DFT results

We ran MACE-MPA-0 (machine-learned potential) on trigonal AlGa<sub>2</sub>InO<sub>6</sub> in P-3m1, trigonal and found that its atomic volume is 11.0 Å^3/atom. We ran SCAN on cubic cesium germanium chloride and found that its atomic volume is 29.0 Å^3/atom. We ran r2SCAN on trigonal AlN<sub>2</sub>Sc in P3m1, trigonal and found that its atomic volume is 12.3 Å^3/atom. We ran PBE on orthorhombic Ga<sub>3</sub>Mg<sub>2</sub>Mn in Cmcm, orthorhombic and found that its atomic volume is 16.9 Å^3/atom. When hexagonal HfOsSi in P-62m, hexagonal is calculated with PBEsol, the atomic volume is 15.4 Å^3/atom. We ran BLYP on Zr2GeSiS2 in P-4m2 (+0.8% biaxial strain in the (001) plane) and found that its atomic volume is 18.7 Å^3/atom. We ran PBE+D3(BJ) on tetragonal InNaTe<sub>2</sub> in I4/mcm, tetragonal (at 1 GPa) and found that its atomic volume is 28.7 Å^3/atom. As measured, InNaTe2 (I4/mcm) at ambient pressure has a volume of 31.53 Å³/atom (diffraction). When monoclinic Ag<sub>5</sub>CuSn<sub>2</sub> in Pm, monoclinic is calculated with PBEsol, the atomic volume is 17.5 Å^3/atom. We ran GFN1-xTB (tight binding) on Mo3ReS8 in Imm2 (remark: doubtful: it relaxed to a cell whose proportions differ from the given one's by over 8%) and found that its atomic volume is 17.7 Å^3/atom. We ran PBE on C15 Al<sub>2</sub>Sc and found that its atomic volume is 18.2 Å^3/atom. When rhombohedral CCa<sub>2</sub>O<sub>6</sub>Si in R32, rhombohedral ((0001) biaxial strain, ε = -1.2%) is calculated with PBE, the atomic volume is 13.4 Å^3/atom. We ran PBEsol on orthorhombic Hf<sub>2</sub>KLaO<sub>6</sub> in Amm2, orthorhombic and found that its atomic volume is 13.6 Å^3/atom.